Simulation summary

Crystal	Symmetry	Case	experiment	Functional	Result
CCl3F3Si	C2/m	at 3 GPa	CCl3F3Si (C2/m) at ambient pressure: volume 21.24 Å³/atom (diffraction)	BEEF-vdW	average volume per atom 18.6 A^3/atom
Fe3MnNi12 intermetallic	P4/mmm	-	-	r2SCAN	total magnetic moment per atom 1.35 Bohr magnetons per atom